LiRh<sub>2</sub>Si<sub>2</sub> in P4/mbm, No. 127; PBE; formation energy -0.76 eV/atom
cubic perovskite AgMgF<sub>3</sub>; r2SCAN+rVV10; net magnetic moment 0.00 μB/atom
KBa<sub>4</sub>Bi<sub>3</sub>O in I4/mcm, No. 140; HSE06; computed least direct gap 1.43 eV
LiB<sub>4</sub>Se<sub>3</sub> in R-3, No. 148; r²SCAN; Bader charge of Se -0.88 e
perovskite LaYO<sub>3</sub>; r2SCAN+rVV10; volume 15.1 Å³/atom
CsNiO<sub>2</sub> in P-1, No. 2; r2SCAN+U; largest atomic moment 1.79 μB; magnetisation 0.00 T; lead of parallel spins over the best other order -17.4 meV per magnetic atom
LaCeNi<sub>2</sub>P<sub>2</sub> in P-3m1, No. 164; r²SCAN; density 6.86 g/cm³; energy above competing phases 0 meV/atom; cohesive energy 5.27 eV/atom; states at Fermi level 0.51 per eV per atom
LaPtIn<sub>2</sub> in Cmcm, No. 63; r²SCAN; density 9.84 g/cm³; energy above competing phases 4 meV/atom; cohesive energy 4.50 eV/atom; states at Fermi level 0.67 per eV per atom
Cs<sub>10</sub>Ag<sub>5</sub>F<sub>16</sub> in I4/m, No. 87; r²SCAN; formation energy -2.29 eV/atom
YMnFe2Co2 in Imm2; r²SCAN; largest atomic moment 3.86 μB; magnetisation 1.57 T; size of the spin polarisation at Fermi level 40 %; lead of parallel spins over the best other order 166 meV per magnetic atom
TiV<sub>2</sub>O<sub>6</sub> in Pmn2<sub>1</sub>, No. 31; r2SCAN+U; density 4.48 g/cm³; energy above competing phases 8 meV/atom
CsEuCl3 in Pm-3m; the free ion's multiplets; free f ion's effective moment at 300 K 7.9 μB
NaCdSb in Pnma; HSE06; computed least direct gap 0.62 eV
Ni<sub>2</sub>ZrGa in R-3m, No. 166; r²SCAN; shear modulus 42 GPa; Young's modulus 116 GPa
marcasite MnSb<sub>2</sub>; PBE; formation energy 0.01 eV/atom
LiV<sub>4</sub>O<sub>5</sub> in P-1, No. 2; r²SCAN; largest atomic moment 1.96 μB; magnetisation 0.01 T; size of the spin polarisation at Fermi level 34 %; lead of parallel spins over the best other order -305.6 meV per magnetic atom
LiBePO<sub>4</sub> in I-4, No. 82; r²SCAN; volume 9.8 Å³/atom
ice IX (H<sub>2</sub>O); r²SCAN; electronic permittivity by r2SCAN 2.00; vs measured: H2O (ice I, P63/mmc): electronic permittivity = 1.72 (243 K, square of optical refractive index)
KAu3Se2 in P-3m1, compare: mixture; PBEsol; band gap in PBEsol 0.82 eV
ZrOsIrGa in F-43m, No. 216; r²SCAN; density 14.38 g/cm³; cohesive energy 6.55 eV/atom
ordered Cs<sub>0.5</sub>Rb<sub>1.5</sub>O in P-4m2, No. 115; HSE06; computed band gap 2.61 eV
Fe2OCl4 in Cmc21; PBE+U; largest atomic moment 3.46 μB; magnetisation 0.00 T; lead of parallel spins over the best other order -234 meV per magnetic atom
CuCdBS<sub>3</sub> in Cm, No. 8; HSEsol; net magnetic moment 0.00 μB/atom
YBC in Cmcm, No. 63; r²SCAN; bulk modulus 126 GPa
NaNiF3 in Cmcm; r2SCAN+U; density 4.18 g/cm³; energy above competing phases 14 meV/atom
skutterudite CoAs<sub>3</sub>; r²SCAN; shear modulus 97.1 GPa; Young's modulus 231 GPa
NaOsGe4 in I4/mcm, no spin; r²SCAN; density 7.06 g/cm³; cohesive energy 4.10 eV/atom; states at Fermi level 0.36 per eV per atom
Na<sub>3</sub>H(OH)<sub>2</sub> in Cccm, No. 66; PBE; net magnetic moment 0.00 μB/atom
Ca<sub>4</sub>FeO<sub>5</sub> in R-3m, No. 166; r²SCAN (remark: the magnetic order is undecided); net magnetic moment 0.40 μB/atom
KBiPd<sub>2</sub>O<sub>4</sub> in P4/mmm, No. 123; r2SCAN+rVV10; density 7.71 g/cm³; energy above competing phases 103 meV/atom; cohesive energy 3.94 eV/atom; states at Fermi level 0.22 per eV per atom
PdGa<sub>5</sub> in I4/mcm, No. 140; PBE; volume 17.9 Å³/atom; vs measured: volume = 17.33 Å³/atom (diffraction)
KFeS2 in C2/c; r²SCAN; density 2.64 g/cm³; cohesive energy 3.90 eV/atom; vs measured: density = 2.663 g/cm³ (pore-free reference density)